1. monoclinic Ga2In6PAs7 (Pm), neutral Li interstitial, 32-atom simulation cell: r2SCAN+D3(BJ)-ATM theoretical widest gap in the density of states around EF 0.265 eV, theoretical energy gap between occupied and unoccupied states 0.000 eV
2. monoclinic Mo2W (C2/m), (010) surface plane, 8.9 Å thick film: vdW-DF2 work function Φ 4.41 eV
3. cubic RbCaF3 (rubidium calcium fluoride) (Pm-3m), neutral F monovacancy, 40-atom simulation cell: r²SCAN average outward movement of the atoms coordinating the defect site -0.011 Å, displacement d_max of the most displaced host atom 0.118 Å
4. trigonal TiTa2C3 (P-3m1), (10-10) surface plane, 8.1 Å thick film: GGA-PBEsol D(E) averaged from about 0.2 eV below to about 0.2 eV above EF 0.380 states/eV per atom
5. tetragonal GaIn2As3 (I-4m2), (100) surface plane, 4.2 Å thick film: GGA-PBEsol E_vac − E_CBM 3.94 eV
6. trigonal Pt2SSe2Te (P3m1), atomically thin sheet, 1 ML: LDA (remark: doubtful) E_vac − E_CBM 4.61 eV
7. tetragonal SnGe (P4/nmm), B-on-Ge substitution, 1/16 substitution: r²SCAN D(E) averaged from about 0.4 eV below to about 0.4 eV above EF 0.486 states/eV per atom
8. trigonal Cd2SSe (P3m1): HSE06@PBE theoretical electronic band gap 1.46 eV
9. monoclinic GaAl2In3S3Se3 (Cm): optB88-vdW theoretical electronic band gap 1.06 eV
10. 2H ε-gallium(II) selenide: LDA volume per atom 23.5 Å^3/atom; vs measured: volume = 24.14 Å³/atom (diffraction)
11. HfFe6Ge6 (P6/mmm), (10-11) surface, 3.8 Å film: GGA-PBEsol (remark: not the ground state) work function Φ 4.60 eV
12. rhombohedral InTe (indium monotelluride) (R3m), atomically thin sheet, 2-layer stack: GGA-PBE theoretical smallest direct gap 1.062 eV; vs measured: InTe (P63/mmc): band gap = 2.1 eV (film, 1 layer, scanning tunnelling spectroscopy)